Calculations on tetragonal InK₄IBr₄ (I4/m) with PBEsol yield a K0 of 16 GPa. Calculations on tetragonal GaK₄Br₅ (I4) (+2% biaxial strain in the (001) plane) with MN12-SX yield a calculated minimum vertical band gap of 4.237 eV. Calculations on half-Heusler RhZrSb (on the lattice of NbRhSb) with r2SCAN yield an average nearest-neighbor distance of 2.677 Å and a mean Zr-site bond distance (CN = 4) of 2.677 Å. Calculations on rhombohedral LaK₂RbCl₆ (R3) with WC (remark: doubtful: it includes the strain energy of another functional's geometry) yield a formation enthalpy of -2.18 eV atom⁻¹. Calculations on rhombohedral TiSiC₂ (R3m) (+1% uniaxial strain along [0001], other dimensions held) with SOGGA yield a calculated minimum vertical band gap of 1.335 eV. Calculations on rhombohedral InCdSbTe (R3m) with PBEsol yield an atomic volume of 34.5 A^3/atom. Calculations on trigonal SnGe₂ (P3̄m1) (-1% biaxial strain in the (0001) plane) with LDA yield a mean density of states in a window of roughly ±0.2 eV centred on EF of 0.033 states/eV per atom, a strain energy Es of 2.295 meV atom⁻¹ and a half-trace of the in-plane stress tensor (compression negative) of -1.474 GPa. Calculations on ZnInAlTe4 (I-4) with r2SCAN yield a formation enthalpy of -0.54 eV atom⁻¹. With r2SCAN-L, we obtain for TiNb3Si8 (Cm) (remark: doubtful: it includes the strain energy of another functional's geometry) a formation enthalpy of -0.34 eV atom⁻¹. Calculations on AlBPSb (P3m1) with r2SCAN yield a directional harmonic mean hole mass ⟨1/mh*⟩⁻¹ of 0.265 mₑ. With r2SCAN, we obtain for IrAg7 (Fm-3m) (+3% biaxial strain in the (001) plane) a lowest optical phonon frequency at Γ (imaginary shown as negative) of 56.78 cm-1. With r2SCAN, we obtain for rhombohedral SnCdPb₂Te₄ (R3m) a formation enthalpy of -0.41 eV atom⁻¹. With PBEsol, we obtain for tetragonal AuNb₅ (P4/mmm) an atomic volume of 17.5 A^3/atom. With PET-OMat-S (machine-learned potential), we obtain for tetragonal Ti₂Zr₂GeSi (P4mm) (+2% biaxial strain in the (001) plane) a strain energy Es of 10.45 meV atom⁻¹ and a half-trace of the in-plane stress tensor (compression negative) of 4.587 GPa. Calculations on orthorhombic zinc monoarsenide (Pbca) (at 4 GPa) with PET-OMat-S (machine-learned potential) yield an orientation-averaged phonon thermal conductivity at 300 K of 3.203 W/m-K and an average lattice thermal conductivity of the isotopically pure crystal at 300 K of 3.220 W/m-K. Experiment gives ZnAs (Pbca) at ambient pressure a thermal conductivity of 2 W/(m K) (295 K, total conductivity measured at 2-400 K). With MACE-MPA-0 (machine-learned potential), we obtain for monoclinic ordered Zr₀.₂₅Ti₀.₇₅Si (Cm) (-2% uniaxial strain along [100]) a lowest optical phonon frequency at Γ (imaginary shown as negative) of 116.9 cm-1. Calculations on hexagonal europium disilicide (P6/mmm) with PBEsol (remark: not the ground state) yield a calculated band gap Eg of 0.00 eV. With r2SCAN, we obtain for CoCuAl2 (P4/mmm) (on the lattice of TiCuAl2) a mean density of states in a window of roughly ±0.2 eV centred on EF of 0.357 states/eV per atom, an average vF of 6.017 10⁵ m/s, a spin polarization near EF of -36.87 % and a largest atomic spin magnetic moment of 1.325 μ_B. With HSE06, we obtain for orthorhombic Mo₂TaN (Cmmm) a lowest optical phonon frequency at Γ (imaginary shown as negative) of 99.71 cm-1. Calculations on Cd4Se2STe (Pm) with r2SCAN (remark: without LO-TO splitting) yield a highest-frequency Γ mode without LO–TO splitting of 255 cm-1. Calculations on Er3InN (Pm-3m) with MACE-MPA-0 (machine-learned potential) yield an atomic volume of 21.7 A^3/atom. As measured, Er3InN (Pm-3m) has a volume of 21.25 Å³/atom (diffraction). With MACE-MPA-0 (machine-learned potential), we obtain for TaTi3C4 (Pm-3m) a Voigt–Reuss–Hill shear modulus of 220.0 GPa, a VRH-averaged elastic modulus E of 530.2 GPa, a C11 of 649.7 GPa, a C12 of 124.5 GPa, a C44 of 195.4 GPa and an isotropic Poisson ratio (VRH) of 0.205. With PBEsol, we obtain for tetragonal PdHfSc₂ (P4/mmm) a C13 of 76.77 GPa, a C33 of 119.9 GPa, a C44 of 56.73 GPa, a polarization-averaged intraband plasma energy of 4.454 eV, an ωp (basal plane) of 4.969 eV and a c-axis Drude plasma frequency of 3.181 eV. Calculations on ZrSn2Te6 (R-3) with r2SCAN+D3(BJ) yield a calculated band gap Eg of 0.00 eV.